formula & space group & case & theory & formation energy [eV per atom] & experiment \\
\hline
Bi$_5$O$_2$S$_5$ & C2/m, monoclinic & - & r2SCAN & -0.5 & - \\
GeLa$_5$Te$_4$ & I4/m, tetragonal & - & r²SCAN+rVV10 & -1.7 & - \\
PbCeV2O8 & I-4 & - & r²SCAN+U & -2.6 & - \\
As$_2$LaNi$_4$ & P4$_2$/mnm, tetragonal & - & r2SCAN & -0.6 & - \\
AgBeZr & Cmcm, orthorhombic & - & r2SCAN & -0.2 & - \\
CoTe7Se8O32 & P1 & - & r2SCAN & -0.9 & - \\
Ge$_2$MgTe$_4$ & R$\bar{3}$m, rhombohedral & spin-restricted & r²SCAN+rVV10 & -0.3 & - \\
Pd$_3$S$_8$ & R$\bar{3}$, rhombohedral & - & r2SCAN & -0.2 & - \\
Ba$_2$F$_6$Zn & I4/mmm, tetragonal & - & HSE06 & -3.5 & - \\
Pd5CdS & P4/mmm & - & r2SCAN & -0.3 & - \\
HgMg$_2$Se$_3$ & I$\bar{4}$m2, tetragonal & - & r²SCAN+rVV10 & -1.0 & - \\
Pd4Cu5 & Immm & - & r2SCAN & -0.1 & - \\
Cu$_2$S$_2$Se$_2$SiZn & C2, monoclinic & - & r2SCAN & -0.6 & - \\
TiMn6Sn6 & P6/mmm & - & r2SCAN & -0.1 & - \\
BaGa$_2$O$_4$ & P2$_1$/c, monoclinic & - & r2SCAN & -2.5 & - \\
Au$_3$Ga$_2$Y & Imma, orthorhombic & - & r2SCAN & -0.4 & - \\
O$_9$Sc$_2$V$_4$ & C2/c, monoclinic & - & r²SCAN+U & -3.0 & - \\
Mn2Os7 & P-3m1 & - & r2SCAN & 0.3 & - \\
SnIrSe & Pbca & - & optB86b-vdW & -0.4 & - \\
2H-BaMnO$_3$ & P6$_3$/mmc, hexagonal & - & HSE06 & -2.3 & - \\
monoclinic HfO$_2$ & - & - & r²SCAN0 & -3.9 & formation enthalpy = -1113 kJ/mol (monoclinic, 298 K) \\
Cd$_3$MgSe$_4$ & P$\bar{4}$3m, cubic & - & r²SCAN+rVV10 & -0.9 & - \\
BePd$_2$ & I4/mmm, tetragonal & - & PBEsol & -0.5 & - \\
LiRh$_3$Sc$_2$ & P$\bar{3}$m1, trigonal & - & r2SCAN & -0.8 & - \\
CuSc$_2$Si$_3$ & Fmmm, orthorhombic & - & r2SCAN & -0.6 & - \\
O$_3$RaZr & Pm$\bar{3}$m, cubic & - & r2SCAN & -3.5 & - \\
Zr4SnC2 & Cmcm & - & r2SCAN & -0.8 & - \\
B$_6$La$_4$O$_{15}$ & C2/c, monoclinic & - & r2SCAN & -3.2 & - \\
NdZr15O32 & P1 & - & PBE0 & -3.5 & - \\
LuIr2 & Fd-3m & - & r2SCAN & -0.9 & - \\
cristobalite-type NOP & I2$_1$2$_1$2$_1$, orthorhombic & - & r2SCAN & -1.3 & NOP (alloy, I-42d): formation enthalpy = -371.7 kJ/mol (298 K, high-temperature solution calorimetry in sodium molybdate melt) \\
Ac2ZnIn & Fm-3m & - & r2SCAN & -0.4 & - \\